Computed values

WC run on CrO (P42/mmc) finished: net magnetic moment = 0.00 μB/atom
WC run on Y2FeAu (P4/mmm) (remark: doubtful) finished: net magnetic moment = 0.28 μB/atom
DFT (PBEsol) run on MnCoFe₆Pt₂Ni₆ (Cm, #8) finished: net magnetic moment = 1.55 μB/atom
DFT-LDA run on MnIn (P4/mmm) finished: net magnetic moment = 1.65 μB/atom
r2SCAN meta-GGA run on Mn₂Ga₅ (P4/mbm, #127), -3% (001) biaxial strain finished: net magnetic moment = 0.71 μB/atom; vs experimental value: unstrained Mn2Ga5 (P4/mbm): saturation moment per atom = 0.3871 μB (magnetisation measurement)
HSE06 hybrid DFT run on RbTiBr3 (P63/mmc), -2.4% biaxial strain in the (11-20) plane (remark: doubtful: the k-mesh, or the interpolation on it, may be too coarse) finished: net magnetic moment = 0.20 μB/atom
LDA+U run on Ba₃FeSn₂O₉ (P3̄m1, #164), pressurized to 10 GPa finished: net magnetic moment = 0.27 μB/atom
DFT-LDA run on Co₄Ru₃Al (Cm, #8), same cell size and shape as Co₄Cu₃Al finished: net magnetic moment = 0.29 μB/atom
AM05+SOC run on MnPd₂PtNi₄ (P4/mmm, #123) finished: net magnetic moment = 0.82 μB/atom
PBEsol+SOC run on FeCo₃Si₂ (C2/m, #12), pressurized to 10 GPa finished: net magnetic moment = 0.58 μB/atom
mBEEF run on Mn2CrS6 (C2/m) finished: net magnetic moment = 0.91 μB/atom
DFT (PBEsol) run on MnFeHfGa2 (I-4m2), on the lattice of MnFeHfSi2 finished: net magnetic moment = 0.67 μB/atom
DFT (PBEsol) run on Hf₄CoSe₈ (C2/m, #12) finished: net magnetic moment = 0.12 μB/atom
rMS-RPBEl run on Mn₃NiSi₄ (R3, #146) finished: net magnetic moment = 0.15 μB/atom
r2SCAN meta-GGA run on TaMoCo₃Al₃ (Pmm2, #25) finished: net magnetic moment = 0.56 μB/atom
HSE06 hybrid DFT run on MgNiC₂O₆ (R3̄, #148) finished: net magnetic moment = 0.20 μB/atom